Q: What does PBE give for orthorhombic LaSn intermetallic (Cmcm)?
A: The formation enthalpy is -0.81 eV per atom.

Q: What does r2SCAN+rVV10 give for tetragonal ZrSiTe (zirconium silicon telluride) (P4/nmm)?
A: The formation enthalpy is -0.92 eV per atom.

Task: estimate the r2SCAN result for monoclinic rubidium yttrium tantalum oxide Rb<sub>3</sub>Y<sub>2</sub>Ta<sub>3</sub>O<sub>12</sub> (Cm).
Answer: formation enthalpy -3.06 eV per atom

Task: estimate the r2SCAN result for LiFeF4 (P2/c).
Answer: formation enthalpy -2.78 eV per atom

Q: What does r2SCAN give for SrSn2Sb2 (R-3m)?
A: The formation enthalpy is -0.50 eV per atom.

Task: estimate the r2SCAN result for Y2ThO4F2 (P-3m1).
Answer: formation enthalpy -4.19 eV per atom

Task: estimate the r2SCAN+U result for monoclinic magnesium iron fluoride MgFeF<sub>6</sub> (P2<sub>1</sub>/c).
Answer: formation enthalpy -2.74 eV per atom

Task: estimate the r2SCAN+U result for rhombohedral lithium chromium oxide LiCr<sub>3</sub>O<sub>6</sub> (R3).
Answer: formation enthalpy -2.15 eV per atom

Q: What does r2SCAN give for cubic Co<sub>2</sub>Zn<sub>3</sub> intermetallic (P4<sub>1</sub>32)?
A: The formation enthalpy is -0.07 eV per atom.

Q: What does r2SCAN give for tetragonal lithium strontium hydride Li<sub>3</sub>Sr<sub>4</sub>H<sub>12</sub> (I4/mmm)?
A: The formation enthalpy is -0.50 eV per atom.

Task: estimate the r2SCAN result for orthorhombic Cs<sub>4</sub>TaS<sub>4</sub>I (Pmc2<sub>1</sub>).
Answer: formation enthalpy -1.55 eV per atom

Q: What does r2SCAN+U give for tetragonal FeBrCl (I-4)?
A: The formation enthalpy is -1.02 eV per atom.

Task: estimate the PBE result for cubic ruthenium hafnium silicide Ru<sub>2</sub>HfSi (Fm-3m).
Answer: formation enthalpy -0.75 eV per atom

Q: What does r2SCAN give for tetragonal iron gallium germanide Fe<sub>3</sub>Ga<sub>2</sub>Ge<sub>3</sub> (P-4n2)?
A: The formation enthalpy is 0.06 eV per atom.

Task: estimate the PBE result for monoclinic Ba(BrO<sub>3</sub>)<sub>2</sub> (barium bromate) (C2/c).
Answer: formation enthalpy -0.70 eV per atom
Experimentally, Ba(BrO3)2 (C2/c) has a formation enthalpy of -0.8668 eV/atom (compiled standard thermochemical table).

Q: What does r2SCAN give for SrPa2O6 (Cmmm)?
A: The formation enthalpy is -3.81 eV per atom.

Task: estimate the PBE result for rhombohedral lithium aluminum silicide Li<sub>5</sub>AlSi (R3m).
Answer: formation enthalpy -0.22 eV per atom

Q: What does r2SCAN+rVV10 give for monoclinic Al<sub>2</sub>Se<sub>3</sub> (aluminum selenide) (Cc)?
A: The formation enthalpy is -0.99 eV per atom.
As measured, it has a formation enthalpy of -566.8 kJ/mol (powder, 298 K, tabulated standard enthalpy of formation).

Task: estimate the PBE result for hexagonal Hf<sub>3</sub>Ta<sub>2</sub>Pt<sub>3</sub> intermetallic (P6<sub>3</sub>/mcm).
Answer: formation enthalpy -0.77 eV per atom

Q: What does rev-vdW-DF2 give for trigonal cesium gold hydride Cs<sub>2</sub>AuH<sub>2</sub> (P-3m1)?
A: The formation enthalpy is -0.19 eV per atom.

Task: estimate the r2SCAN+U result for Fe8Si3O16 (P1).
Answer: formation enthalpy -2.06 eV per atom

Q: What does r2SCAN give for FeO(OH) (Fdd2)?
A: The formation enthalpy is -1.42 eV per atom.
Experimentally, FeO(OH) (phase not stated) has a formation enthalpy of -545.59 kJ/mol, or -1.4137 eV/atom (298 K).

Q: What does PBE give for CeCo4B4-type LuRh<sub>4</sub>B<sub>4</sub>?
A: The formation enthalpy is -0.57 eV per atom.

Q: What does r2SCAN give for hexagonal BaZnAl intermetallic (P-6m2)?
A: The formation enthalpy is -0.20 eV per atom.

Q: What does r2SCAN+rVV10 give for rhombohedral Cs<sub>2</sub>Zn(SeO<sub>3</sub>)<sub>2</sub> (R-3m)?
A: The formation enthalpy is -1.47 eV per atom.

Q: What does PBE give for rhombohedral Eu<sub>3</sub>O<sub>2</sub>(OH)<sub>2</sub> (R-3m)?
A: The formation enthalpy is -2.21 eV per atom.

Task: estimate the r2SCAN+rVV10 result for rhombohedral Cs<sub>2</sub>Tl<sub>2</sub>IBr<sub>3</sub> (R-3m).
Answer: formation enthalpy -1.41 eV per atom

Task: estimate the r2SCAN result for tetragonal strontium iron titanium oxide Sr<sub>3</sub>Fe<sub>2</sub>TiO<sub>9</sub> (P4/mmm).
Answer: formation enthalpy -2.67 eV per atom

Q: What does PBE give for orthorhombic VO<sub>2</sub> (vanadium dioxide) (Pnma)?
A: The formation enthalpy is -2.19 eV per atom.
In experiments on V2O4 (P21/c), the formation enthalpy is -342 kcal/mol (298 K).

Q: What does r2SCAN+rVV10 give for rhombohedral Ta<sub>6</sub>C<sub>3</sub>S (R-3m)?
A: The formation enthalpy is -0.78 eV per atom.

Task: estimate the r2SCAN+U result for triclinic aluminum chromium oxide Al<sub>3</sub>CrO<sub>6</sub> (P-1).
Answer: formation enthalpy -3.13 eV per atom

Q: What does r2SCAN give for HoInH (P4/mmm)?
A: The formation enthalpy is -0.34 eV per atom.